{"formula": "monoclinic Ac4BiO4Br", "sg": "C2/m, monoclinic", "xc": "r²SCAN", "volume per atom [Å³ per atom]": 24.9}
{"formula": "hexagonal KSrSb", "sg": "P-62m, hexagonal", "xc": "r²SCAN", "volume per atom [Å³ per atom]": 39.4}
{"formula": "monoclinic Rb2Ti6O13", "sg": "C2/m, monoclinic", "xc": "HSE", "volume per atom [Å³ per atom]": 12.9}
{"formula": "marcasite-type NiSe2", "sg": "Pnnm", "experimental value": "NiSe2 (Pa-3): volume 17.67 Å³/atom (diffraction)", "xc": "r²SCAN", "volume per atom [Å³ per atom]": 18.7}
{"formula": "rhombohedral Bi2Zr5S13", "sg": "R-3m, rhombohedral", "xc": "r²SCAN+rVV10", "volume per atom [Å³ per atom]": 23.7}
{"formula": "rhombohedral NeBe3AlF9", "sg": "R32, rhombohedral", "xc": "r²SCAN", "volume per atom [Å³ per atom]": 14.1}
{"formula": "trigonal CaMg2SbAs", "sg": "P3m1, trigonal", "xc": "r²SCAN", "volume per atom [Å³ per atom]": 25.9}
{"formula": "tetragonal Mg13Ni2Pb2", "sg": "I4/mmm, tetragonal", "case": "spin-paired calculation", "xc": "r²SCAN", "volume per atom [Å³ per atom]": 21.2}
{"formula": "hexagonal LuRu3B2", "sg": "P6/mmm, hexagonal", "experimental value": "volume 12.88 Å³/atom (diffraction)", "xc": "r²SCAN", "volume per atom [Å³ per atom]": 12.9}
{"formula": "triclinic Tl2SiTe3", "sg": "P-1, triclinic", "xc": "r²SCAN+rVV10", "volume per atom [Å³ per atom]": 33.9}
{"formula": "orthorhombic LiBeN", "sg": "Pnma, orthorhombic", "experimental value": "LiBeN (P21/c): volume 8.58 Å³/atom (diffraction)", "xc": "GGA-PBE", "volume per atom [Å³ per atom]": 6.7}
{"formula": "Hf2CN", "sg": "R-3m", "xc": "r²SCAN", "volume per atom [Å³ per atom]": 12.1}
{"formula": "monoclinic RbCr5Se8", "sg": "P2/m, monoclinic", "xc": "r²SCAN", "volume per atom [Å³ per atom]": 23.6}
{"formula": "monoclinic K2BaO2", "sg": "Cc, monoclinic", "xc": "HSE", "volume per atom [Å³ per atom]": 22.7}
{"formula": "triclinic SOCl3", "sg": "P1, triclinic", "xc": "r²SCAN", "volume per atom [Å³ per atom]": 28.6}
{"formula": "monoclinic Fe2UO6", "sg": "P21, monoclinic", "xc": "r²SCAN", "volume per atom [Å³ per atom]": 11.8}
{"formula": "tetragonal CsCrF3", "sg": "I4/mcm, tetragonal", "xc": "r²SCAN+rVV10", "volume per atom [Å³ per atom]": 16.3}
{"formula": "TiTaFeB2", "sg": "Cmmm", "xc": "r²SCAN", "volume per atom [Å³ per atom]": 10.8}
{"formula": "monoclinic ordered CoSn0.5Ge0.5Te", "sg": "P21, monoclinic", "xc": "GGA-PBE", "volume per atom [Å³ per atom]": 19.6}
{"formula": "cubic SbF3", "sg": "I-43m, cubic", "experimental value": "SbF3 (Ama2): volume 16.76 Å³/atom (diffraction)", "xc": "r²SCAN+D4", "volume per atom [Å³ per atom]": 20.4}
{"formula": "ErAl3C3", "sg": "P63/mmc", "xc": "r²SCAN", "volume per atom [Å³ per atom]": 12.3}
{"formula": "tetragonal Sr2ZrF8", "sg": "I-42m, tetragonal", "xc": "r²SCAN", "volume per atom [Å³ per atom]": 15.6}
{"formula": "monoclinic Y3RuI3", "sg": "P21/m, monoclinic", "xc": "r²SCAN", "volume per atom [Å³ per atom]": 32.6}
{"formula": "AlSiB6", "sg": "Cmmm", "xc": "GGA-PBE", "volume per atom [Å³ per atom]": 10.7}
{"formula": "Mn3CrO4", "sg": "P-42m", "xc": "r²SCAN+U", "volume per atom [Å³ per atom]": 12.6}
{"formula": "dry ice (CO2)", "experimental value": "volume 14.82 Å³/atom (150 K, diffraction)", "xc": "r²SCAN+D4", "volume per atom [Å³ per atom]": 13.9}
{"formula": "trigonal Li2Y2HgTeSe4", "sg": "P3m1, trigonal", "xc": "r²SCAN+D4", "volume per atom [Å³ per atom]": 25.3}
{"formula": "NaAlTe2", "sg": "I-42d", "xc": "r²SCAN", "volume per atom [Å³ per atom]": 33.8}
{"formula": "rhombohedral Ti2Ta3Al2C3", "sg": "R-3m, rhombohedral", "xc": "r²SCAN", "volume per atom [Å³ per atom]": 13.5}
{"formula": "BeSiF6", "sg": "Fm-3m", "xc": "r²SCAN", "volume per atom [Å³ per atom]": 10.1}
{"formula": "CrFeNi2", "sg": "Pmma", "xc": "r²SCAN", "volume per atom [Å³ per atom]": 11.5}
{"formula": "TaRe3", "sg": "P63/mmc", "case": "no spin", "xc": "r²SCAN", "volume per atom [Å³ per atom]": 15.6}